We ran DFT (PBEsol) on GeSi2O6 (space group C222) (remark: doubtful) and found that its directionally averaged hole effective mass (harmonic mean) is 3.003 mₑ.
We ran HSE06+D3 on triclinic tungsten thiotetrabromide (WSBr₄) (space group P1̄, #2) (remark: doubtful) and found that its directionally averaged hole effective mass (harmonic mean) is 3.417 mₑ.
When KRbCd2Co2Cl12 (space group C2) is calculated with r2SCAN meta-GGA (remark: doubtful), the directionally averaged hole effective mass (harmonic mean) is 5.132 mₑ.
We ran r2SCAN+D3(BJ) on C22Cl14 (space group C2/m) and found that its directionally averaged hole effective mass (harmonic mean) is 0.987 mₑ.
When tetragonal BaSrCa₂Bi₂O (space group I4mm, #107) (in the BaSrCa₂Sb₂O lattice) is calculated with SCAN, the directionally averaged hole effective mass (harmonic mean) is 0.197 mₑ.
When monoclinic YSc₂AlN₄ (space group C2/m, #12) (-1% (010) biaxial strain) is calculated with SCAN, the directionally averaged hole effective mass (harmonic mean) is 0.420 mₑ.
We ran r2SCAN+D4 on monoclinic C₆H₄ClNO (space group P2₁, #4) (+1% (100) biaxial strain) and found that its directionally averaged hole effective mass (harmonic mean) is 3.489 mₑ, its strain-induced change in total energy is 0.126 meV atom⁻¹ and its average in-plane stress (tensile positive) is 0.175 GPa.
We ran DFT (PBEsol) on rhombohedral Cd₃Be₂Te₅ (space group R3m, #160) and found that its directionally averaged hole effective mass (harmonic mean) is 0.241 mₑ.
We ran mBJ on Ba2MgN6Ge6O6 (space group R-3) and found that its directionally averaged hole effective mass (harmonic mean) is 3.089 mₑ.
When tetragonal cesium lead tribromide (+2.4% (001) biaxial strain) is calculated with BEEF-vdW, the directionally averaged hole effective mass (harmonic mean) is 0.241 mₑ. Experimentally, unstrained CsPbBr3 (Pnma) has a hole mass of 0.26 m_e (angle-resolved photoelectron spectroscopy).
We ran r2SCAN+rVV10 on trigonal CdHg₃Zn₄S₈ (space group P3m1, #156) and found that its directionally averaged hole effective mass (harmonic mean) is 0.391 mₑ.
We ran SG4 on monoclinic Sc₂GeO₅ (space group C2/c, #15) (remark: doubtful) and found that its directionally averaged hole effective mass (harmonic mean) is 2.744 mₑ.